First-principles data

crystal & space group & functional & density of states within about 0.4 eV of the Fermi level [states/eV per atom] & spin polarisation near the Fermi level [%] & largest spin moment on one atom [μB] & expt. \\
\hline
tetragonal perovskite SRO & I4/mcm, No. 140 & r2SCAN & 0.296 & -78.64 & 1.248 & SrRuO3 (Pnma): ordered moment 1.4 μB (for Ru, at a low temperature, by neutron diffraction, on a powder) \\